Computed values

| crystal | symmetry | case | method | V/N [Å³/atom] | measured |
|---|---|---|---|---|---|
| coloradoite (mercury telluride) | - | - | r²SCAN+SOC | 35.4 | volume 34.01 Å³/atom (diffraction) |
| Sc2TaNbSe6 | R3 | at 0.5 GPa | PET-OMAD-S (machine-learned potential) | 21.4 | - |
| YTi2Ga2Sb | P4mm | under 2 GPa pressure | PBE | 20.4 | - |
| ordered Hf0.25Zr0.5Ti0.25O2 | Cm | - | PET-OMat-S+D3(BJ) (machine-learned potential) | 13.6 | - |
| β-silicon nitride | - | +0.75% (11-20) biaxial strain | PBEsol | 10.6 | unstrained Si3N4 (P63/m): volume 10.40 Å³/atom (295 K, diffraction) |
| Mg3P2 | Pn-3m | - | PW91 | 22.5 | volume 20.75 Å³/atom (diffraction) |
| Ni3Cu3Sn2 | Pmm2 | +2% biaxial strain in the (100) plane | r2SCAN | 13.5 | - |
| ordered Ga0.5Al0.5Sb | P3m1 | under 20 GPa pressure | PBE+D3 | 23.5 | - |